Simulation summary

As measured, Ti2MgO5 (Cmcm) has a volume of 11.37 Å³/atom (diffraction). r²SCAN+rVV10 gives karrooite (Ti2MgO5) in Cmcm, orthorhombic a volume of 11.2 Å³ per atom.
As measured, Ta0.6W0.4 (alloy, Im-3m) has a bulk modulus of 237.9 GPa (298 K, ultrasonic pulse superposition). r²SCAN+rVV10 predicts that Ta3W2 in I4/mmm has a B_0 of 246 GPa.